According to GGA-PBEsol, MoLaN3 in Ama2, No. 40 has a photon energy at which the absorption coefficient reaches 10 μm⁻¹ of 2.002 eV, a spectral reflectance at 589 nm of 34.63 %, an index of refraction n for 589 nm light of 3.739, an extinction coefficient at 589 nm of 0.649, an index of refraction n for 193 nm light of 2.043 and an extinction coefficient at 193 nm of 1.705. According to HSE06+BSE, CH3Cl in Cmc2_1, No. 36 has a binding energy of the first direct exciton of 2.753 eV, an E_opt (first bright exciton) of 5.965 eV and a refractive index n at 589 nm with electron-hole interaction of 1.660. According to r²SCAN+D3(BJ), PtHf2S2Se4 in Cm, No. 8 (+2% uniaxial strain along [001]) (remark: doubtful) has a directional harmonic mean hole mass ⟨1/m_h*⟩⁻¹ of 0.422 m_0. At the PET-OMat-S (machine-learned potential) level, Ni6TiGe6 in P6/mmm, No. 191 shows a bulk modulus B_0 of 143 GPa. According to GGA-PBEsol, Ti2Ta3Hf3 in Immm has a mean atomic volume of 18.6 Å³/atom. According to PBEsol+SOC, IrFe5 in P4/mmm, No. 123 has a DOS within ~0.2 eV of E_F of 1.054 states/eV per atom, a maximum site-projected spin moment of 2.259 μ_B and a maximum absolute site-resolved orbital moment m_orb of 0.056 μ_B. At the LDA (VWN) level, SnCo4Fe3 in P4/mmm, No. 123 shows a DOS within ~0.2 eV of E_F of 1.031 states/eV per atom, a spin polarization P close to the Fermi level of -62.78 % and a maximum site-projected spin moment of 2.734 μ_B. According to HSE, Al4AsSb3 in Amm2 has a theoretical electronic band gap of 1.14 eV. According to SCAN+rVV10, SnAuAgO2 in C2/c, No. 15 (on the lattice of AgAuPbO2) has a theoretical lowest direct bandgap of 1.217 eV. According to r²SCAN, HfSiO4 in Cmmm (+2.4% biaxial strain in the (010) plane) (remark: doubtful: two programs disagree under PBEsol) has a strain energy per atom of 27.21 meV atom⁻¹. At the optB88-vdW level, Al2Pt3Co in P4mm, No. 99 (remark: doubtful: it includes the strain energy of another functional's geometry) shows a formation enthalpy of -0.61 eV/atom. According to GGA-PBEsol, SnCo2Fe in P4/mmm, No. 123 (+1.6% biaxial strain in the (001) plane) has a lattice strain Δd/d_0 of the (001) planes of -2.206 %. At the PBE0 level, W2TiS8 in P-3m1, No. 164 shows a theoretical lowest direct bandgap of 1.393 eV. According to mBEEF, FeTi3S6 in R-3, No. 148 has a DOS within ~0.2 eV of E_F of 0.429 states/eV per atom. At the HSE level, Sr2CuH6 in P-3m1 shows a theoretical electronic band gap of 0.00 eV. According to HSE12+SOC, MoTaY2CSi2 in Cm, No. 8 (on the lattice of Y2CrMoCSi2) has a theoretical electronic band gap of 0.00 eV. At the GGA-PBEsol level, GaNiPdSc in F-43m, No. 216 shows a DOS within ~0.2 eV of E_F of 0.546 states/eV per atom, a ⟨v_F⟩ of 5.397 10⁵ m/s, a Voigt–Reuss–Hill shear modulus of 37.70 GPa, a Young's modulus E in the Hill approximation of 104.2 GPa, a C11 of 173.3 GPa and a C12 of 132.9 GPa. According to HSE03, Bi2NiMn6 in P-62m, No. 189 (-2% biaxial strain in the (10-10) plane) has a mean atomic volume of 19.7 Å³/atom. According to AM05, Hf2Cr2C3 in R3m, No. 160 (+1% biaxial strain in the (10-10) plane) (remark: doubtful: the average over energy may be far from the value at the Fermi level itself, and can even change the other way) has a DOS within ~0.2 eV of E_F of 0.304 states/eV per atom. According to MACE-MPA-0 (machine-learned potential), Ta in Im-3m has a mean atomic volume of 18.3 Å³/atom. In the lab, it shows a volume of 18.06 Å³/atom (diffraction). At the PBEsol+SOC level, ZnAu2Ti in P4/mmm, No. 123 shows a net magnetic moment μ of 0.22 μ_B/atom. According to r²SCAN, Al2STe2 in Imm2, No. 44 has a directional harmonic mean hole mass ⟨1/m_h*⟩⁻¹ of 0.618 m_0, a Voigt–Reuss–Hill shear modulus of 17.71 GPa, a Young's modulus E in the Hill approximation of 43.17 GPa, a Poisson's ratio (Hill) of 0.219 and a polycrystalline longitudinal sound velocity of 3.586 km/s. According to OFR2, V3NbAl2N2 in P3m1 has a DOS within ~0.2 eV of E_F of 0.580 states/eV per atom. According to LDA, C18H8N4O2 in C2/m (at 4 GPa) has a directional harmonic mean hole mass ⟨1/m_h*⟩⁻¹ of 1.413 m_0.